rhombohedral La4Ti3O12 (space group R32, No. 155) by r²SCANh -> calculated band gap E_g 3.82 eV [measured: La4Ti3O12 (R-3): band gap = 3.95 eV (powder, diffuse reflectance onset)]
TaGaSi (space group Cmcm) by Meep, on r²SCAN+D4 -> wire grid polarizer contrast ratio at 365 nm 47.8 dB, wire grid polarizer transmission (365 nm) 60 %
Li2MgSe2 (space group R3m) by a fit to the RPA's screening (on r²SCAN's bands) -> screening wave vector 1.13 Å⁻¹
tetragonal Be2NiO3 (space group P-4m2, No. 115) by DFT-r2SCAN -> lattice thermal conductivity along the most conductive direction at room temperature (BTE, r2SCAN) 136.79 W/m-K
hexagonal PdGaO2 (space group P6_3/mmc, No. 194) by DFT-r2SCAN -> electrical resistivity of a square nanowire 8 nm wide at room temperature (r2SCAN) 12.9 μΩ·cm
tetragonal MgPt2Be2 (space group P4_2/mnm, No. 136), (310) slab by DFT-PBEsol -> surface formation energy 1.82 J m⁻²
monoclinic Ca3Lu2Ta2Mo3O20 (space group C2/c, No. 15), gap: G0W0 by r²SCAN with the gap of G0W0@r²SCAN, with independent particles -> maximum principal long-wavelength index of refraction 2.01, E_0 (Wemple-DiDomenico model) 10.4 eV
MgZnNBr (space group Pna21) by DFT-r2SCAN -> volume 19.1 A^3/atom
cubic CaLu2O4 (space group Fd-3m, No. 227), (100) slab by DFT-r2SCAN -> surface formation energy 1.16 J m⁻²
rhombohedral Li2Hf(CN2)3 (space group R-3c, No. 167) by r²SCANh (remark: without LO-TO splitting) -> highest-frequency Γ mode without LO–TO splitting 2318 cm⁻¹
tetragonal BC2As (space group I-42d, No. 122), temperature: 300, grain: 20, mass of: As, mass: 12.0 by Boltzmann equation in r²SCAN, with As's mass set to 12 -> off-diagonal share of the phonon thermal conductivity at room temperature from r2SCAN Boltzmann transport with one atomic species assigned a different mass 0.00 %, r2SCAN BTE 4ph share of heat-carrying phonon scattering at room temperature with mass substitution on one element 1.0 %, κ-weighted median phonon MFP at room temperature with mass substitution on one element (Boltzmann transport, r2SCAN meta-GGA) 288.6 nm, BTE-calculated LTC along the a axis at room temperature using r2SCAN with one element assigned a different mass 388.00 W/m-K, κ_l,b (300 K, BTE, r2SCAN, mass substitution on one element) 388.00 W/m-K, lattice thermal conductivity along the c axis at room temperature (BTE, r2SCAN, one element's mass modified) 374.53 W/m-K
rhombohedral Lu2W3O12 (space group R-3c, No. 167) by DFT-r2SCAN -> bulk modulus B 51 GPa
rhombohedral Ag3BiO3 (space group R3c, No. 161) by DFT-HSE06 -> calculated band gap E_g 2.73 eV
ScHf3Os4 (space group Im-3m) by DFT-r2SCAN -> net magnetization 0.00 μB/atom
monoclinic BeGa2GeN4 (space group Pc, No. 7) by r²SCAN+rVV10 -> bulk modulus B 205 GPa
tetragonal Y4Al2O (space group I4/mmm, No. 139), (001) slab by DFT-r2SCAN -> surface formation energy 0.78 J m⁻²